Computed values

[PBE+D3(BJ)] Hf2ZrSe6 (space group #164), (0001)-plane biaxial strain: +2.4%: mean atomic volume = 25 A^3/atom
[DFT (r2SCAN)] Ga2AlAs2Sb (space group #156): θD from elastic constants = 329.7 K
[DFT (PBE)] xenotime-type scandium phosphate, uniaxial [110] strain of +1.5% (remark: doubtful): harmonic average of the effective mass of holes over crystal directions = 2.561 m₀
[PET-MAD-S 1.6 (machine-learned potential)] ZrS2, sheet, +0.75% uniaxial strain along a shortest lattice vector: ΔE vs. the undeformed cell = 0.469 meV/atom, uniaxial membrane stress (negative in compression) = 0.524 N/m
[GW (G₀W₀@PBE)] anatase hafnium oxide (space group #141): theoretical minimum direct band gap = 6.639 eV; vs lab value: HfO2 (monoclinic, P21/c): smallest direct gap 5.61 eV (powder, 300 K, diffuse reflectance)
[DFT-LDA] YGa5N6 (space group #156): mean atomic volume = 12 A^3/atom
[DFT (r2SCAN)] wurtzite boron phosphide: minimum optical phonon frequency ω_min at the Γ point (imaginary modes negative) = 224.1 cm^-1, average high-frequency dielectric constant = 8.676; vs lab value: BP (zinc-blende, F-43m): electronic permittivity 8.2
[DFT (PBE)] Sc2VCrC4 (space group #59): total magnetic moment per atom = 0.0 μB per atom
[DFT (PBE)] ordered NbAs0.5P0.5 (space group #7), (001)-plane biaxial strain: -0.75%: ΔE vs. the undeformed cell = 2.164 meV/atom, mean in-plane stress (negative in compression) = -2.561 GPa
[DFT (r2SCAN)] rubidium hexafluorobismuthate (space group #148) (remark: without LO-TO splitting): maximum zone-center phonon frequency (no LO-TO splitting) = 553 cm^-1
[PBE+D4] Mg3CdZn4O8 (space group #6), uniaxial [001] strain of -2%: me* = 0.20 m₀
[DFT (PBE)] RuCo4Si10 (space group Immm): lattice constant a = 3.807 Å, unit-cell parameter b = 5.502 Å, cell parameter along the c axis = 19.05 Å, D_calc = 5.142 g/cm³, mean nearest-neighbour distance = 2.330 Å, shortest Co–X distance (X in the first shell) = 2.319 Å
[SevenNet-0 (machine-learned potential)] PdTi3Ge2Si2 (space group Pm) (remark: doubtful: it relaxed to a cell whose proportions differ from the given one's by over 8%): G_VRH = 39.05 GPa, E_Hill = 106.2 GPa
[DFT (PBEsol)] In6AlP5As2 (space group R3m), +1.5% biaxial strain in the (0001) plane: lattice constant a = 4.214 Å, cell parameter along the c axis = 70.72 Å, D_calc = 4.674 g/cm³, mean nearest-neighbour distance = 2.536 Å, shortest In–X distance (X in the first shell) = 2.542 Å, maximum first-shell In–neighbour separation r_max = 2.630 Å
[DFT (PBE)] NaLaHf2O6 (space group #38): harmonic average of the effective mass of holes over crystal directions = 1.473 m₀
[DFT-LDA] WNi (space group #123), (001)-plane biaxial strain: -0.8%: DOS near EF (about ±0.2 eV) = 0.898 states/eV per atom, average Fermi velocity = 4.370 10⁵ m/s, ΔE vs. the undeformed cell = 1.454 meV/atom, mean in-plane stress (negative in compression) = -1.916 GPa